Simulation summary

Task: estimate the PET-OMAD-S (machine-learned potential) result for Ge1 N8 Si2 Sn3 (space group Imm2).
Answer: bulk modulus 209 GPa

Task: estimate the PBE+D3(BJ) result for GeSi4C7 (space group P-6) (+1.5% shear strain between [11-20] and [1-100]) (remark: doubtful: the gap is so narrow that the bands may be inverted).
Answer: hole mass (harmonic mean over directions) 0.146 m_e

Q: What does DFT-PBEsol give for PtPd2Ni3Si3 (space group Pm) (remark: doubtful: it includes the strain energy of another functional's geometry)?
A: The energy of formation is -0.62 eV per atom.

Q: What does DFT (LDA) give for C3 Ge1 Si3 Sn1 (space group P3m1)?
A: The density of states within about 0.2 eV of the Fermi level is 0.231 states/eV per atom.

Task: estimate the DFT-PBE result for Ni2 Sc1 (space group Fd-3m).
Answer: density of states within about 0.2 eV of the Fermi level 0.766 states/eV per atom

Q: What does PBE+D3(BJ) give for S4 Sb1 V1 (space group P-6m2)?
A: The net moment is 0.13 μB per atom.

Task: estimate the DFT-r2SCAN result for InAlNSb (space group R3m).
Answer: density of states within about 0.2 eV of the Fermi level 0.214 states/eV per atom

Q: What does non-SCC DFTB (tight binding) give for β-quartz silicon dioxide ((10-10) in-plane biaxial strain of -2.4%)?
A: The volume is 12.7 Å³ per atom.
In experiments on unstrained SiO2 (P6222), the volume is 13.23 Å³/atom (diffraction).

Task: estimate the DFT-PBEsol result for a sheet of Hf4TiSnS12.
Answer: electron affinity 5.85 eV

Task: estimate the DFT-PBEsol result for hcp copper (space group P63/mmc).
Answer: density of states within about 0.2 eV of the Fermi level 0.312 states/eV per atom and mean Fermi velocity 9.899 10⁵ m/s

Q: What does DFT-PBEsol give for L10 TiGa (space group P4/mmm)?
A: The lowest optical phonon at the zone centre (negative if imaginary) is 202.4 cm⁻¹.

Q: What does MACE-MPA-0 (machine-learned potential) give for zinc-blende boron phosphide?
A: The volume is 11.6 Å³ per atom.
In the lab, it shows a volume of 11.77 Å³/atom (diffraction).